BaSeP2O8 (#12), (001) biaxial strain, ε_∥ = -4.5%, ε_⊥ = 0 by DFT-PBEsol → calculated energy gap 3.0 eV
A15 GaMo3 by DFT (LDA) → calculated energy gap 0.0 eV [experiment: band gap = 0 eV (a metal, no gap)]
AgAuCl6 (#149) by DFT-r2SCAN → calculated energy gap 0.2 eV
Al3Ga2PdHg3 (#189) by DFT-HSE06 → calculated energy gap 0.0 eV
SnAlLaCa (#38) by DFT (LDA) → calculated energy gap 0.0 eV
GaYSe3 (#62) by DFT-PBEsol → calculated energy gap 0.6 eV
CdAg8 (#139) by DFT-HSE06 → calculated energy gap 0.0 eV
Cu3NiMg2 (#166) by DFT-HSE06 → calculated energy gap 0.0 eV
GaCdSbTe (#160) by HSE03 → calculated energy gap 0.4 eV
C16H11ClO (#1) by mBEEF → calculated energy gap 2.6 eV
Y2SeO6 (#121), in the Y2SO6 lattice by GW (G0W0 from r2SCAN) → calculated energy gap 6.7 eV
InLa2O2 (#139), (001) biaxial strain, ε = +0.8% by DFT (LDA) → calculated energy gap 0.0 eV
CdBa2S3 (#62), applied [100]–[001] shear of +5.4% by DFT-PBEsol → calculated energy gap 2.0 eV
C16H14IN3S2 (#1), external pressure of 3 GPa by B1WC → calculated energy gap 3.4 eV
Rb3SbF6 (R3), -2% biaxial strain in the (0001) plane by DFT-HSE06 → calculated energy gap 5.6 eV
TiVCr2N4 (Pmm2), at 4.5 GPa by DFT-PBEsol (remark: doubtful) → calculated energy gap 0.0 eV